{"compound": "B3AlN2As2", "space_group": "Pm", "method": "r²SCAN", "remark": "doubtful: a label or description may not fit the structure that was computed", "average distance from the B site to the atoms in its nearest-neighbour shell [Å]": 1.767}
{"compound": "LaMnIn5", "space_group": "P4/mmm", "system": "-0.5% biaxial strain in the (100) plane", "method": "WC", "magnetic moment [Bohr magnetons per atom]": 0.39}
{"compound": "La3YAu4Si4", "space_group": "C2/m", "method": "BLYP", "electronic DOS in a window of about ±0.4 eV centered on the Fermi energy [states/eV per atom]": 0.528}
{"compound": "Ti2Cu3", "space_group": "Cmcm", "method": "PBEsol", "volume per atom [Å³/atom]": 13.4, "experimental value": "Ti2Cu3 (I4/mmm): volume = 13.77 Å³/atom (diffraction)"}
{"compound": "ordered W0.75Mo0.25O3", "space_group": "I4mm", "system": "at 3 GPa", "method": "PBEsol", "remark": "doubtful", "orientationally averaged effective hole mass (harmonic average) [mₑ]": 1.633}
{"compound": "HgBi2O4", "space_group": "C2/m", "method": "PBEsol", "volume per atom [Å³/atom]": 18.6}
{"compound": "Pb2MgSe3", "space_group": "Immm", "system": "+3% biaxial strain in the (001) plane", "method": "HSE06", "lattice parameter along the a axis [Å]": 4.268, "unit-cell parameter b [Å]": 6.220, "unit cell dimension c [Å]": 12.46, "ρ_calc [g/cm³]": 6.784, "mean nearest-neighbour distance [Å]": 2.890, "minimum first-shell coordination distance d_min of Se [Å]": 2.796}
{"compound": "RhSn2", "space_group": "Fm-3m", "method": "vdW-DF3-opt2", "volume per atom [Å³/atom]": 21.4, "experimental value": "RhSn2 (I4/mcm): volume = 19.25 Å³/atom (diffraction)"}
{"compound": "KLiTlAs", "space_group": "R3m", "method": "PBEsol+D3(BJ)", "enthalpy of formation [eV per atom]": -0.43}
{"compound": "NaPuCO5", "space_group": "P6_3/mmc", "system": "+3.6% biaxial strain in the (11-20) plane", "method": "PET-OMat-S (machine-learned potential)", "E_strained − E_unstrained [meV per atom]": 6.368, "average in-plane normal stress (+ tensile, − compressive) [GPa]": 1.917}
{"compound": "Ir7Sb", "space_group": "Fm-3m", "method": "PET-OMat-S (machine-learned potential)", "remark": "without LO-TO splitting", "highest phonon wavenumber at q = 0 (without LO–TO splitting) [cm-1]": 198}
{"compound": "Ga5N3As2", "space_group": "C2", "method": "r²SCAN", "enthalpy of formation [eV per atom]": -0.34}
{"compound": "Cd3SSe2", "space_group": "P3m1", "method": "PBE0@PBE", "calculated band gap [eV]": 2.18}
{"compound": "C5FeO5", "space_group": "C2/c", "system": "at 4 GPa", "method": "LDA", "remark": "doubtful", "orientationally averaged effective hole mass (harmonic average) [mₑ]": 4.913}
{"compound": "V2Fe", "space_group": "P-3m1", "method": "PET-OMat-S (machine-learned potential)", "enthalpy of formation [eV per atom]": -0.16}
{"compound": "CdBi2S4", "space_group": "R-3m", "system": "+1.5% uniaxial strain along [1-100], other dimensions held", "method": "r2SCAN+D3(BJ)", "m_e* [mₑ]": 0.25}